Calculated properties

| crystal | symmetry | system | theory | result | experiment |
|---|---|---|---|---|---|
| Au8 Mg3 Pd1 | P-4m2 | - | EAM (force field) | C44 38.52 GPa | - |
| Bi1 Ge2 Sb1 Te5 | Cm | - | hybrid DFT (HSE06) | calculated bandgap energy 0.36 eV | - |
| Cu2 Hg1 Ni1 | P4/mmm | - | DFT (LDA) | density of states N(E) averaged over approximately EF ± 0.2 eV 0.289 states/eV per atom; mean carrier speed at the Fermi energy 5.859 10⁵ m/s; G_Hill 63.81 GPa; isotropic Young's modulus in the Voigt–Reuss–Hill (VRH) scheme 171.0 GPa; C11 230.7 GPa; C12 160.9 GPa | - |
| C2 Mo3 N2 Nb1 | P3m1 | biaxial ε∥ = +3.6%, (0001) plane | r2SCAN+D3(BJ) | density of states N(E) averaged over approximately EF ± 0.2 eV 0.289 states/eV per atom; energy difference ΔE with respect to the unstrained lattice 54.54 meV/atom; mean biaxial stress (tension positive) 21.91 GPa | - |
| Cu1 Ga1 S1 Se1 | Cc | biaxial ε∥ = +2.4%, (100) plane | PET-MAD-S 1.6 (machine-learned potential) | energy difference ΔE with respect to the unstrained lattice 9.758 meV/atom; mean biaxial stress (tension positive) 3.186 GPa | - |
| C1 Ge3 Si1 | R3m | - | DFT (PBEsol) | E_form 0.46 eV/atom | - |
| ZrW3Si4 | Pmm2 | - | DFT (PBEsol) | atomic volume 15.3 Å³ per atom | - |
| Ag1 Cu5 Pt2 | Cmmm | - | SevenNet-l3i5 (machine-learned potential) | bulk modulus B 163 GPa | - |
| HgF2 | Fm-3m | - | r2SCAN+D4 | bulk modulus B 108 GPa | bulk modulus 94.4 GPa (powder, high-pressure X-ray diffraction) |
| N2 O1 Ti2 | I4/mmm | - | SevenNet-l3i5 (machine-learned potential) | bulk modulus B 180 GPa | - |
| Ge1 In2 S2 Te2 | Imm2 | - | DFT (PBEsol) | atomic volume 25.2 Å³ per atom | - |
| C15 LuNi2 | - | under uniaxial strain of +1.6% in the [001] direction | DFT (PBE) | atomic volume 14.9 Å³ per atom | unstrained LuNi2 (Fd-3m): volume 14.69 Å³/atom (diffraction) |